Simulation summary

| Formula | Space group | System | Theory | Remark | Result | measured |
|---|---|---|---|---|---|---|
| ZrSn2S4Se2 | Cm | - | LAK | doubtful: it includes the strain energy of another functional's geometry | formation energy -0.83 eV/atom | - |
| Al5P2AsSb2 | R3m, no. 160 | - | PBEsol | - | formation energy -0.29 eV/atom | - |
| epsilon-InSe | P-6m2 | - | HSE06+D3(BJ) | - | calculated direct band gap 1.177 eV | band gap = 1.31 eV (4 K, near-band-edge photoluminescence peak) |
| Hf3VSe8 | R-3m | - | HSE06+D3(BJ) | - | calculated band gap 0.00 eV | - |
| cubic BaTiO3 | - | +3% shear deformation between [001] and [110] | r2SCAN | - | strain energy per atom 4.767 meV atom⁻¹; shearing stress 3.975 GPa | - |
| Al4Ru2CoCu | Amm2 | - | PBEsol | - | magnetization M 0.02 μB per atom | - |
| FePdPt2Ni4 | P-4m2 | at 12 GPa | mBEEF | - | magnetization M 0.91 μB per atom | - |
| MnCu2Zn | P4/mmm, no. 123 | -1.5% biaxial strain parallel to (001), zero out-of-plane strain | MACE-MPA-0 (machine-learned potential) | doubtful: it relaxed to a cell whose proportions differ from the given one's by over 8% | strain energy per atom 4.097 meV atom⁻¹; half-trace of the in-plane stress tensor (compression negative) -3.461 GPa | - |